- LaRbSe$_2$ (space group R$\bar{3}$m): r²SCAN+rVV10 mean atomic volume 34 Å3/atom; vs experimental value: volume 33.60 Å³/atom (153 K, diffraction)
- MgNaAs (space group P4/nmm): DFT-r2SCAN mean atomic volume 23 Å3/atom; vs experimental value: volume 23.18 Å³/atom (diffraction)
- NbLuBa$_2$O$_6$ (space group Fm$\bar{3}$m): DFT-r2SCAN mean atomic volume 15 Å3/atom
- antiperovskite InSc$_3$N (space group Pm$\bar{3}$m): DFT-r2SCAN mean atomic volume 18 Å3/atom; vs experimental value: volume 17.60 Å³/atom (diffraction)
- Pt$_2$ThSi$_2$ (space group P4/nmm): DFT-r2SCAN mean atomic volume 18 Å3/atom
- FeBi2 (space group Pnnm): DFT-r2SCAN mean atomic volume 25 Å3/atom
- Hg3CdTe4 (space group P-43m): r²SCAN+rVV10 mean atomic volume 35 Å3/atom
- AlPd$_2$Y (space group Fm$\bar{3}$m): DFT-r2SCAN mean atomic volume 18 Å3/atom